In experiments on unstrained AlClS (orthorhombic), the density is 1.87 g/cm³. AlClS (P3m1) (uniaxial strain ε = +1.5% along [1-100]) was studied in HSE06+D3, where its a equals 3.661 angstrom, its unit-cell edge length c equals 6.307 angstrom, its ρ_calc equals 2.164 g/cm³, its mean nearest-neighbour distance equals 2.151 angstrom, its minimum first-shell distance around Cl equals 2.076 angstrom and its maximum first-shell Cl–neighbour separation r_max equals 2.076 angstrom.

Ba2BiO6Sc (R-3) (+1% equibiaxial strain in (0001)) was studied in DFT (PBEsol), where its a equals 5.963 angstrom, its unit-cell edge length c equals 14.33 angstrom, its ρ_calc equals 7.051 g/cm³, its mean nearest-neighbour distance equals 2.241 angstrom, its minimum first-shell distance around Bi equals 2.107 angstrom and its maximum first-shell Bi–neighbour separation r_max equals 2.107 angstrom.

Al2AsIn2PSb2 (Fmm2) (uniaxial strain ε = +2% along [100]) was studied in HSE06 hybrid DFT, where its a equals 8.682 angstrom, its unit-cell edge length b equals 8.620 angstrom, its unit-cell edge length c equals 12.05 angstrom, its ρ_calc equals 4.664 g/cm³, its mean nearest-neighbour distance equals 2.547 angstrom and its minimum first-shell distance around P equals 2.452 angstrom.

As measured, AlTi (tetragonal P4/mmm) has a = 2.826, c = 4.074 Å (phase in multiphase Dy-doped Ti-Al alloy, XRD Rietveld refinement). As measured, AlTi (γ, tetragonal, P4/mmm) has a density of 3.84 g/cm³. Within r2SCAN meta-GGA, L10 AlTi is found to have an a of 2.815 angstrom, a unit-cell edge length c of 4.054 angstrom, a ρ_calc of 3.870 g/cm³ and a mean nearest-neighbour distance of 2.815 angstrom.

Within r2SCAN meta-GGA, Mg2PdPtSi4Sr2 (C222) (+2.25% equibiaxial strain in (100)) is found to have an a of 5.933 angstrom, a unit-cell edge length b of 11.05 angstrom, a unit-cell edge length c of 6.149 angstrom, a ρ_calc of 5.252 g/cm³, a mean nearest-neighbour distance of 2.666 angstrom and a minimum first-shell distance around Mg of 2.625 angstrom.

In experiments on ScCo2Sn (Fm-3m), a = 6.19 Å (298 K). ScCo2Sn (Fm-3m) was studied in r2SCAN meta-GGA, where its a equals 6.178 angstrom, its ρ_calc equals 7.929 g/cm³, its mean nearest-neighbour distance equals 2.675 angstrom, its minimum first-shell distance around Sc equals 2.675 angstrom and its maximum first-shell Sc–neighbour separation r_max equals 2.675 angstrom.

MoO4W (Cmmm) (uniaxial strain ε = -1.5% along [001]) was studied in r2SCAN meta-GGA, where its a equals 6.994 angstrom, its unit-cell edge length b equals 7.024 angstrom, its unit-cell edge length c equals 2.655 angstrom, its ρ_calc equals 8.755 g/cm³, its mean nearest-neighbour distance equals 1.963 angstrom and its minimum first-shell distance around O equals 1.942 angstrom.

In experiments on unstrained N2SeZr2 (P63/mmc), a = 3.64, c = 13.164 Å. N2SeZr2 (P6_3/mmc) (+0.5% equibiaxial strain in (0001)) was studied in HSE06 hybrid DFT, where its a equals 3.656 angstrom, its unit-cell edge length c equals 13.16 angstrom, its ρ_calc equals 6.312 g/cm³, its mean nearest-neighbour distance equals 2.303 angstrom, its minimum first-shell distance around Zr equals 2.152 angstrom and its maximum first-shell Zr–neighbour separation r_max equals 2.153 angstrom.

GePb4Sn3 (Cmm2) (uniaxial strain ε = +3.6% along [001]) was studied in r2SCAN meta-GGA, where its a equals 9.182 angstrom, its unit-cell edge length b equals 9.319 angstrom, its unit-cell edge length c equals 6.963 angstrom, its ρ_calc equals 7.010 g/cm³, its mean nearest-neighbour distance equals 2.813 angstrom and its minimum first-shell distance around Pb equals 2.800 angstrom.

Within r2SCAN meta-GGA, N2ScY (Pmmn) (+1.5% equibiaxial strain in (001)) is found to have an a of 3.368 angstrom, a unit-cell edge length b of 4.806 angstrom, a unit-cell edge length c of 6.618 angstrom, a ρ_calc of 5.018 g/cm³, a mean nearest-neighbour distance of 2.321 angstrom and a minimum first-shell distance around Sc of 2.281 angstrom.

In experiments on Pt (Fm-3m), a = 3.924 Å (fcc) and the density is 21.4 g/cm³ (fcc, 293 K). Within DFT (PBEsol), Pt (Fm-3m) is found to have an a of 3.917 angstrom, a ρ_calc of 21.56 g/cm³, a mean nearest-neighbour distance of 2.770 angstrom and a shortest Pt nearest-neighbor distance of 2.770 angstrom.

Within r2SCAN meta-GGA, AsCs2PSr2 (P4mm) is found to have an a of 5.425 angstrom, a unit-cell edge length c of 8.229 angstrom, a ρ_calc of 3.749 g/cm³ and a mean nearest-neighbour distance of 3.256 angstrom.

Within r2SCAN meta-GGA, SeSiZr3 (Cmcm) is found to have an a of 3.669 angstrom, a unit-cell edge length b of 12.44 angstrom, a unit-cell edge length c of 9.112 angstrom, a ρ_calc of 6.079 g/cm³, a mean nearest-neighbour distance of 2.633 angstrom and a minimum first-shell distance around Zr of 2.522 angstrom.

Experimentally, PbSe (clausthalite, cubic, Fm-3m) at ambient pressure has a density of 8.1 g/cm³ (single crystal). Experimentally, PbSe (rock-salt, Fm-3m) at ambient pressure has a = 6.152 Å. Within HSE06 hybrid DFT, rock-salt PbSe (Fm-3m) (at 6 GPa) is found to have an a of 5.978 angstrom, a ρ_calc of 8.899 g/cm³, a mean nearest-neighbour distance of 2.989 angstrom, a minimum first-shell distance around Pb of 2.989 angstrom, a maximum first-shell Pb–neighbour separation r_max of 2.989 angstrom and a volume strain ε_V of -9.129 %.

MgO2Zn (Pmn2_1) was studied in r2SCAN meta-GGA, where its a equals 3.261 angstrom, its unit-cell edge length b equals 5.481 angstrom, its unit-cell edge length c equals 5.524 angstrom, its ρ_calc equals 4.093 g/cm³, its mean nearest-neighbour distance equals 1.946 angstrom and its minimum first-shell distance around Mg equals 1.945 angstrom.

Within HSE06 hybrid DFT, CdSeTeZn (I2_12_12_1) (P = 8 GPa) is found to have an a of 5.927 angstrom, a unit-cell edge length b of 5.943 angstrom, a unit-cell edge length c of 11.58 angstrom, a ρ_calc of 6.259 g/cm³ and a mean nearest-neighbour distance of 2.477 angstrom.

O7Si2SrTi (Cmcm) was studied in r2SCAN meta-GGA, where its a equals 5.352 angstrom, its unit-cell edge length b equals 14.46 angstrom, its unit-cell edge length c equals 7.083 angstrom, its ρ_calc equals 3.680 g/cm³ and its mean nearest-neighbour distance equals 1.714 angstrom.

CdZn4Se5 (R3m) (-2.25% biaxial strain in the (0001) plane) was studied in HSE06 hybrid DFT, where its a equals 3.994 angstrom, its unit-cell edge length c equals 51.10 angstrom, its ρ_calc equals 5.425 g/cm³, its mean nearest-neighbour distance equals 2.470 angstrom, its minimum first-shell distance around Cd equals 2.583 angstrom and its maximum first-shell Cd–neighbour separation r_max equals 2.635 angstrom.

BeCd4MgSe2Te4 (C2) was studied in r2SCAN meta-GGA, where its a equals 6.247 angstrom, its unit-cell edge length b equals 18.57 angstrom, its unit-cell edge length c equals 6.256 angstrom, its ρ_calc equals 5.268 g/cm³, its mean nearest-neighbour distance equals 2.597 angstrom and its β angle of the conventional unit cell equals 90.64 degrees.

Within r2SCAN meta-GGA, La3AuGa2 (P4/mmm) (-0.75% biaxial strain in the (001) plane) is found to have an a of 3.672 angstrom, a unit-cell edge length c of 11.90 angstrom, a ρ_calc of 7.796 g/cm³, a mean nearest-neighbour distance of 3.254 angstrom, a minimum first-shell distance around Ga of 3.241 angstrom and a maximum first-shell Ga–neighbour separation r_max of 3.296 angstrom.

MgLaPdAg (R3m) was studied in r2SCAN meta-GGA, where its a equals 4.677 angstrom, its unit-cell edge length c equals 14.56 angstrom, its ρ_calc equals 6.817 g/cm³ and its mean nearest-neighbour distance equals 2.837 angstrom.

In experiments on NiSi2 (Fm-3m), a = 5.41 Å (C1 (CaF2 type)) and the density is 4.803 g/cm³ (cubic). Within r2SCAN meta-GGA, NiSi2 (Fm-3m) is found to have an a of 5.384 angstrom, a ρ_calc of 4.889 g/cm³, a mean nearest-neighbour distance of 2.331 angstrom, a minimum first-shell distance around Si of 2.331 angstrom and a maximum first-shell Si–neighbour separation r_max of 2.331 angstrom.

In the lab, FeIr3 (chengdeite, Pm-3m) shows a density of 19.3 g/cm³ (X-ray density). Within DFT (PBEsol), FeIr3 (Fmmm) is found to have an a of 5.338 angstrom, a unit-cell edge length b of 5.336 angstrom, a unit-cell edge length c of 7.521 angstrom, a ρ_calc of 19.61 g/cm³, a mean nearest-neighbour distance of 2.664 angstrom and an average distance between Fe and its 12 nearest neighbours of 2.665 angstrom.

Within r2SCAN meta-GGA, AsBr2Cl4Cs2Na (I4/mmm) is found to have an a of 7.483 angstrom, a unit-cell edge length c of 11.06 angstrom, a ρ_calc of 3.567 g/cm³ and a mean nearest-neighbour distance of 2.811 angstrom.